When potassium silver zirconium telluride (K2Ag2ZrTe4) (No. 5) is calculated with HSE06, the calculated largest energy gap near the Fermi level is 1.928 eV and the calculated highest occupied to lowest unoccupied eigenvalue gap is 1.928 eV. We ran OFR2 on strontium on the cadmium site (SrCd) in NaCl-type CdS (1-in-16 replacement) (remark: doubtful: it includes the strain energy of another functional's geometry) and found that its substitution energy E_sub is -3.1 eV. When a neutral Na vacancy (site 2 of 2) in Na3InCl6 (R-3) (30-atom cell) is calculated with PBEsol+D3(BJ), the net spin magnetic moment per cell is 1 Bohr magnetons and the maximum spin magnetic moment on a single atom is 0.179 Bohr magnetons. We ran r²SCAN on a (110)-oriented surface of intermetallic CoPtNi3 (No. 107) (slab thickness = 3.6 Å) (remark: doubtful: it includes the strain energy of another functional's geometry) and found that its surface formation energy is 2.2 J m⁻². We ran PBEsol on palladium hafnium germanide (Pd6HfGe4) (No. 187) and found that its volume is 16 A^3/atom. When a neutral osmium-site vacancy (VOs) in scandium osmium germanide (ScOsGe) (No. 189) (simulation box of 27 atoms) is calculated with r²SCAN, the average displacement of first-nearest-neighbor atoms away from the defect site is -0.029 Å and the maximum host-atom displacement is 0.246 Å. When triclinic CuWO4 (P-1) is calculated with SCAN+rVV10 (remark: not the ground state), the mean density of states in a window of roughly ±0.4 eV centred on EF is 0.012 states/eV per atom and the maximum spin magnetic moment on a single atom is 0.708 Bohr magnetons. Measurements on CuWO4 (P-1) find an ordered moment of 0.67 μB (triclinic cuproscheelite, for Cu). We ran WC on a neutral mercury-site vacancy (VHg) (site 3 of 4) in Hg4Mg2Se3Te3 (No. 1) (36-atom simulation cell, with respect to the elemental phases) (remark: doubtful: it includes the strain energy of another functional's geometry) and found that its formation energy E_f is 2.3 eV. We ran MACE-MPA-0 (machine-learned potential) on intermetallic Sr6LiMgIn4 (No. 12) and found that its bulk modulus is 24 GPa. When FeC6N6H8O2 (C2/m) is calculated with r2SCAN+rVV10, the lattice parameter a is 11.93 Å, the unit cell dimension b is 7.385 Å and the cell length c is 6.341 Å. When Zr6C4NO (No. 12) is calculated with HSE06, the calculated electronic band gap is 0.0 eV. We ran PBEsol on a neutral cadmium-site vacancy (VCd) (site 1 of 3) in Cd6SSe2Te3 (No. 115) (simulation box of 24 atoms) (remark: doubtful: the cell, or its vacuum, may be too small for this result) and found that its calculated largest energy gap near the Fermi level is 0.773 eV and its calculated highest occupied to lowest unoccupied eigenvalue gap is 0.773 eV. We ran PBEsol on zirconium titanium nitride (ZrTiN) (No. 31) and found that its elastic Debye temperature θD is 570.3 K. When a (10-10)-oriented surface of intermetallic Sr6PtBi2 (No. 189) (slab thickness = 15.2 Å) is calculated with optPBE-vdW, the mean density of states in a window of roughly ±0.2 eV centred on EF is 0.702 states/eV per atom. We ran r2SCAN0 on a neutral francium-site vacancy (VFr) in francium magnesium sulfide (Fr2MgS2) (No. 72) (simulation box of 30 atoms) (remark: doubtful: the k-mesh, or the interpolation on it, may be too coarse) and found that its calculated largest energy gap near the Fermi level is 3.361 eV. We ran rev-vdW-DF2 on ordered Hf0.5Ti0.5Te0.5SSe0.5 (No. 1) and found that its ΔHf is -1.3 eV/atom. We ran SevenNet-0 (machine-learned potential) on CrMnBa2P4O14 (No. 1) and found that its volume is 14 A^3/atom. When mercury on the indium site (HgIn) (next to 4 P) in Ga3In3P2As4 (No. 156) (1-in-9 replacement) is calculated with HSE06, the substitution energy E_sub is 1.7 eV. We ran PBEsol on a (010)-oriented surface of titanium germanide (Ti5Ge) (No. 65) (slab thickness = 19.1 Å) and found that its surface formation energy is 2.2 J m⁻². When neutral tellurium on the selenium site (TeSe) (site 2 of 5) in ordered CdSe0.875Te0.125 (No. 6) (simulation box of 32 atoms) is calculated with HSE06, the calculated largest energy gap near the Fermi level is 1.508 eV and the calculated highest occupied to lowest unoccupied eigenvalue gap is 1.508 eV. When a neutral platinum-site vacancy (VPt) (site 2 of 2) in intermetallic Fe2Pt3 (No. 43) (Pt-rich case, periodic cell with 30 atoms) is calculated with MACE-MPA-0 (machine-learned potential), the formation energy E_f is 1.5 eV. When ordered KInAs0.25P0.75 (No. 1) is calculated with r²SCAN, the calculated electronic band gap is 0.9 eV. We ran r2SCAN+SOC on a neutral tungsten-site vacancy (VW) in intermetallic TiTaWRu (No. 99) (simulation box of 32 atoms) and found that its mean density of states in a window of roughly ±0.4 eV centred on EF is 0.647 states/eV per atom. When neutral iron on the platinum site (FePt) (next to 6 Fe, 2 Ni and 4 Pt) in intermetallic Fe5Pt6Ni (No. 65) (simulation box of 36 atoms) is calculated with PBEsol, the mean density of states in a window of roughly ±0.4 eV centred on EF is 0.891 states/eV per atom, the spin polarization P close to the Fermi level is -36.94 %, the net spin magnetic moment per cell is 54.79 Bohr magnetons and the maximum spin magnetic moment on a single atom is 3.045 Bohr magnetons. We ran PBEsol on a neutral nitrogen-site vacancy (VN) in titanium gallium nitride (Ti6Ga2N) (No. 123) (36-atom simulation cell, with respect to the elemental phases) and found that its formation energy E_f is 4.1 eV. When As substituting for P in Sc8P3S4O (R-3m) (1 in 6) is calculated with HSE06, the substitution energy E_sub is 0.6 eV. When neutral scandium on the indium site (ScIn) in ordered Sc0.5In0.5N (No. 15) (32-atom simulation cell, with respect to the elemental phases) is calculated with WC (remark: doubtful: it includes the strain energy of another functional's geometry), the formation energy E_f is -4.8 eV. We ran r2SCAN+D3(BJ) on Br substituting for O in Ba2SrSeO6 (Fm-3m) (1 in 24) and found that its net spin magnetic moment per cell is 1 Bohr magnetons and its maximum spin magnetic moment on a single atom is 0.155 Bohr magnetons. When Fe5CoPd3Pt (Pmm2) is calculated with PET-OMat-S (machine-learned potential), the volume is 13 A^3/atom. We ran r²SCAN on a (11-20)-oriented surface of intermetallic AgZnGa (No. 156) (slab thickness = 4.4 Å) and found that its work function is 4.4 eV. We ran PBEsol on a (110)-oriented surface of intermetallic Hf5Fe4Cu (No. 123) (slab thickness = 8.7 Å) and found that its work function is 4.3 eV. When intermetallic TiCo6Al5 (No. 65) is calculated with BLYP (remark: doubtful: it includes the strain energy of another functional's geometry), the ΔHf is -0.6 eV/atom.